Computed values

compound & space group & system & expt. & functional & theoretical smallest direct gap [eV] \\
\hline
Cd2SeTe & P3m1, No. 156 & (11-20) facet, film thickness 9.1 Å & - & WC & 1.450 \\
magnesium tin oxide (MgSn3O4) & Amm2, No. 38 & two-dimensional crystal, 2 layers thick & - & HSE06@PBE & 2.598 \\
ILiO4 & I41/a, No. 88 & two-dimensional crystal, 5 layers thick & - & PBE0@PBE & 4.487 \\
zinc monoxide (ZnO) & - & (10-10) facet, film thickness 8.5 Å & bulk ZnO (P63mc): band gap 3.2 eV (300 K) & PBE & 1.056 \\
galena (lead monosulfide) & - & (0 0 1) facet, film thickness 17.7 Å & bulk PbS (rocksalt, Fm-3m): smallest direct gap 0.41 eV (300 K) & HSE06 & 1.461 \\
indium gallium nitride (In3GaN4) & Cm, No. 8 & (0 1 0) facet, film thickness 8.7 Å & - & HSE06 & 1.391 \\
indium gallium sulfide (InGaS2) & R3m, No. 160 & - & - & PBE+D3 & 0.954 \\
Sc3AlN4 & R-3m & - & - & SCAN & 1.902 \\
AlCu2InO4 & P-3m1 & (11-20) surface, 7.8 Å film & - & HSE06 & 1.491 \\
NaLiAl2Se4 & C2221 & (010) surface, 9.6 Å film & - & PBEsol+D3 & 1.203 \\
zinc germanium dinitride (ZnGeN2) & R-3m, No. 166 & - & ZnGeN2 (Pna21): band gap 3.3 eV (approximate value) & HSE06+D3(BJ) & 2.358 \\
KAg2AsO4 & I-42m & (100) surface, 8.8 Å film & - & r²SCAN+D4 & 1.104 \\
orthorhombic germanium(II) selenide & - & two-dimensional crystal, 4 layers thick & GeSe (Pnma): smallest direct gap 1.52 eV (nanostructure, 4 layers, diffuse reflectance) & LDA & 0.819 \\
AsGaInP & P3m1, No. 156 & (11-20) facet, film thickness 6.1 Å & - & r2SCAN & 1.441 \\
Sc4GaN5 & C2/m & (110) surface, 5.9 Å film & - & PBE & 1.060 \\
Al2AsP & R3m, No. 160 & (11-20) facet, film thickness 3.9 Å & - & r²SCAN+D4 & 2.533 \\
sodium silver chloride (Na2Ag3Cl5) & C2/m, No. 12 & (0 1 0) facet, film thickness 7.9 Å & - & r2SCAN & 2.573 \\
alpha-cristobalite GeO2 & P41212 & (001) surface, 10.8 Å film & bulk GeO2 (rutile, P42/mnm): band gap 4.68 eV (10 K, optical absorption) & HSE06@PBE & 4.138 \\
chalcopyrite AISe & I-42d, No. 122 & (1 1 0) facet, film thickness 8.8 Å & bulk AgInSe2 (I-42d): band gap 1.2 eV (powder, optical band gap) & PBEsol+D3(BJ) & 0.963 \\
GaAlAs2 & P3m1 & (11-20) surface, 4.0 Å film & - & HSE06@PBE & 2.617 \\
yttrium gallium aluminum nitride (Y2GaAlN4) & Cm, No. 8 & (0 1 0) facet, film thickness 7.0 Å & - & HSE06@PBE & 2.581 \\
ditantalum pentoxide (Ta2O5) & Cmmm, No. 65 & (0 1 0) facet, film thickness 6.6 Å & bulk Ta2O5 (Amm2): band gap 4.0 eV (powder, diffuse reflectance) & HSE06@PBE & 4.812 \\
Al2As3B2Sb & Cm, No. 8 & (0 1 0) facet, film thickness 9.3 Å & - & HSE06 & 1.312 \\
orthorhombic barium dichloride & - & - & - & LDA & 4.779 \\
magnesium zinc oxide (MgZnO2) & Cm, No. 8 & (0 1 0) facet, film thickness 8.2 Å & MgZnO2 (alloy, P63mc): band gap 4.5 eV (film) & PBE & 2.101 \\
C2HfSi & R3m, No. 160 & (11-20) facet, film thickness 6.6 Å & - & HSE06@PBE & 1.647 \\
CPbSiTe & R3m, No. 160 & two-dimensional crystal, 1 ML & - & RPBE & 0.856 \\
In2SeTe & P3m1, No. 156 & two-dimensional crystal, 3 layers thick & - & r2SCAN & 1.026 \\
bismuth antimonide (BiSb) & R3m, No. 160 & (11-20) facet, film thickness 9.0 Å & - & PBE & 0.402 \\
indium gallium aluminum selenide (In2GaAlSe6) & Cm, No. 8 & two-dimensional crystal, 1 ML & - & HSE06@PBE & 1.921 \\
silver thallium telluride (AgTlTe) & Pnma, No. 62 & (0 1 0) facet, film thickness 7.4 Å & - & HSE06@PBE & 1.655 \\
aluminium nitride (AlN) & - & - & band gap 6.2 eV (wurtzite, 298 K) & vdW-DF-C09 & 4.197 \\